According to LDA, rutile MgF2 in P42/mnm (+1% biaxial strain in the (110) plane) has a volume of 10.9 A^3/atom. Experimentally, unstrained MgF2 (P42/mnm) has a volume of 10.87 Å³/atom (diffraction).